Hf2NbO6 (space group P-3m1, trigonal) by PBE → N(E) within ~0.2 eV of EF 0.681 states/eV per atom
w-BN (space group P63mc), +0.75% biaxial strain in the (0001) plane by PBE+D3(BJ) → lowest zone-center optical phonon frequency (negative if imaginary) 472.1 cm⁻¹, average ε∞ 4.617 [expt.: unstrained BN (F-43m): electronic permittivity = 4.5]
PbSi3C2Ge2 (space group P3m1, trigonal) by revPBE+D3(BJ) (remark: without LO-TO splitting) → ω_max(Γ) 737 cm⁻¹
CaTi2Ga2 (space group P4/nmm, tetragonal), lattice parameters set to CaTi2Pb2 values by PBE (remark: doubtful) → N(E) within ~0.2 eV of EF 1.179 states/eV per atom, electron spin polarization in an energy window around EF 11.06 %
Al4NPAs2 (space group Cm, monoclinic), under biaxial strain of +1.5% in the (001) plane by r²SCAN → longest P–neighbour distance in the first coordination sphere 2.430 Å, strain perpendicular to the (001) plane -1.137 %
TiSnS4 (space group Imma), at 1 GPa by PBEsol → cell length a 6.814 Å, b 7.241 Å, c lattice constant 10.06 Å, crystallographic density Dx 3.946 g/cc, average distance from each atom to its closest neighbor 2.449 Å, minimum first-shell distance around Sn 2.534 Å
PbSnS2 (space group Pmm2, orthorhombic) by PET-MAD-S 1.6 (machine-learned potential) → mean atomic volume 26.4 A^3/atom
low quartz (silicon dioxide), under biaxial strain of +0.75% in the (0001) plane by HSE06+D3(BJ) → calculated lowest direct band-gap energy E_dir 7.697 eV [expt.: unstrained SiO2 (P42/mnm): optical gap = 8.75 eV (single crystal, 290 K, optical absorption threshold)]